Simulation summary

Formula & Symmetry & Case & measured & Functional & Remark & Result \\
\hline
L12 LaPd$_{3}$ & Pm$\bar{3}$m, #221 & ε$_{biax}$ = -3% in the (001) plane & - & LDA (VWN) & - & mean Fermi velocity 7.184 10⁵ m/s \\
WMoS4 & - & sheet, +1.5% uniaxial strain in its plane, at right angles to a shortest lattice vector, other dimensions held & - & DFT (PBEsol) & - & mean distance to the nearest neighbour 2.403 Å; height between the outermost atoms 3.451 Å; shortest distance from Mo to its first shell of neighbours 2.374 Å; longest distance from Mo to its first shell of neighbours 2.765 Å \\
triclinic Sn$_{2}$Si$_{7}$C & P1, #1 & ε$_{biax}$ = -2.4% in the (001) plane & - & DFT (PBEsol) & doubtful: it relaxed to a cell whose proportions differ from the given one's by over 8% & volume 19.2 Å³ per atom \\
1T-NiTe$_{2}$ & P$\bar{3}$m1, #164 & - & formation enthalpy -21 kcal/mol, or -0.304 eV/atom (298 K) & DFT-LDA & doubtful: it includes the strain energy of another functional's geometry & energy of formation -0.21 eV per atom \\
tetragonal TiFe$_{2}$Co$_{2}$Ni$_{7}$ & P$\bar{4}$m2, #115 & keeping the MnFe$_{2}$Co$_{2}$Ni$_{7}$ lattice & - & MS2 & - & net moment 1.05 μB per atom \\
BPO4 & P3221 & at 15 GPa & - & PBE0 & - & theoretical smallest direct gap 10.86 eV \\
tetragonal Ba$_{2}$ZrTiO$_{6}$ & P4/mmm, #123 & uniaxially strained by -0.8% along [001] & - & HSE06 hybrid DFT & - & theoretical smallest direct gap 3.780 eV \\
trigonal Hf$_{5}$S$_{3}$Se$_{7}$ & P3m1, #156 & - & - & r2SCAN+rVV10 & - & energy of formation -1.65 eV per atom \\
trigonal HfSTe & P3m1, #156 & - & - & r2SCAN+rVV10 & doubtful: it includes the strain energy of another functional's geometry & energy of formation -1.39 eV per atom \\
rhombohedral PbHgSeTe & R3m, #160 & - & - & DFT-LDA & - & density of states within about 0.2 eV of the Fermi level 0.289 states/eV per atom; mean Fermi velocity 5.911 10⁵ m/s \\
vacancy-ordered double perovskite Cs$_{2}$SnCl$_{6}$ & Fm$\bar{3}$m, #225 & - & a = 10.37 Å (K2PtCl6 type (J1_1)) & r2SCAN meta-GGA & - & lattice constant a 10.48 Å; density 3.446 g/cm³; mean distance to the nearest neighbour 2.733 Å \\
Hf2ZrSiO8 & I-4m2 & on the lattice of Hf2TiSiO8 & - & DFT (PBEsol) & - & hole mass (harmonic mean over directions) 3.063 m_e \\
tetragonal PtAl$_{2}$ & I4/mmm, #139 & ε$_{biax}$ = -3% in the (001) plane & unstrained PtAl2 (Fm-3m): band gap 0 eV (a metal, no gap) & DFT (PBEsol) & - & theoretical band gap 0.00 eV \\
cubic KLaZrBiO$_{6}$ & F$\bar{4}$3m, #216 & - & - & DFT (PBE) & - & theoretical band gap 0.00 eV \\
tetragonal ScAgSn$_{2}$O$_{6}$ & I$\bar{4}$2m, #121 & - & - & DFT (PBEsol) & - & density 6.684 g/cm³; mean distance to the nearest neighbour 2.115 Å; lattice constant a 5.460 Å; lattice constant c 8.103 Å; mean distance from the Sn site to its 6 nearest neighbours 2.050 Å \\
cubic ZrPdSn & F$\bar{4}$3m, #216 & ε$_{biax}$ = +1.5% in the (111) plane & - & DFT (PBE) & - & lowest optical phonon at the zone centre (negative if imaginary) 160.3 cm⁻¹ \\
TaNiGeSi & Pmn21 & - & - & DFT (PBEsol) & - & volume 14.4 Å³ per atom \\
monoclinic Sn$_{5}$ZnSSe$_{5}$ & Pm, #6 & - & - & PBE0@PBE & - & theoretical smallest direct gap 2.206 eV \\
rhombohedral HgZnTe$_{2}$ & R3m, #160 & - & - & DFT (PBEsol) & doubtful: the gap is so narrow that the bands may be crossed or inverted & theoretical smallest direct gap 0.039 eV \\
tetragonal FeCo$_{2}$ & I4/mmm, #139 & - & - & DFT (PBEsol) & - & net moment 1.87 μB per atom \\
SrBPF10 & P-62m & - & - & DFT (PBE) & - & energy of formation -3.04 eV per atom \\
hexagonal MoWS$_{2}$Se$_{2}$ & P$\bar{6}$m2, #187 & ε$_{biax}$ = +1.5% in the (0001) plane & MoWS2Se2 (alloy, P63/mmc): optical gap 1.74 eV (nanostructure, UV-Vis absorbance) & DFT-LDA & - & theoretical smallest direct gap 0.982 eV \\
monoclinic InGa$_{3}$O$_{6}$ & Cm, #8 & ε$_{biax}$ = -1% in the (010) plane & - & PET-OMat-S (machine-learned potential) & - & volume 11.7 Å³ per atom \\
Hf2TaNbC4 & C2/m & -1.5% biaxial strain in the (001) plane & - & PET-OMat-S (machine-learned potential) & - & volume 11.6 Å³ per atom \\
h-BN & - & +2% [11$\bar{2}$0] uniaxial strain, lateral dimensions fixed & unstrained BN (hexagonal, P63/mmc): band gap 6.5 eV (approximate) & GW (G₀W₀@PBE) & - & theoretical band gap 4.96 eV \\
CdHgS2 & P-4m2 & -1.5% biaxial strain in the (001) plane & - & DFT (PBEsol) & - & lowest optical phonon at the zone centre (negative if imaginary) 31.39 cm⁻¹ \\
LaVTe4 & P2/m & - & - & rVV10 & - & density of states within about 0.2 eV of the Fermi level 0.747 states/eV per atom; spin polarisation near the Fermi level 50.39 %; largest spin moment on one atom 1.380 μB \\
rhombohedral GeSnSeTe & R3m, #160 & - & - & DFT-LDA & doubtful: it includes the strain energy of another functional's geometry & energy of formation -0.22 eV per atom \\
cubic Li$_{3}$SbS$_{4}$ & I$\bar{4}$3m, #217 & - & - & DFT (PBEsol) & doubtful & mean electron mass 1.08 electron masses \\
Ca2AgSn & Amm2 & - & - & DFT (PBEsol) & - & energy of formation -0.49 eV per atom \\
Ta3NbO10 & Pm & - & - & revPBE & - & theoretical smallest direct gap 2.322 eV \\
InGaP2 & P3m1 & -4.5% biaxial strain in the (0001) plane & - & DFT (PBEsol) & - & lowest optical phonon at the zone centre (negative if imaginary) 40.52 cm⁻¹ \\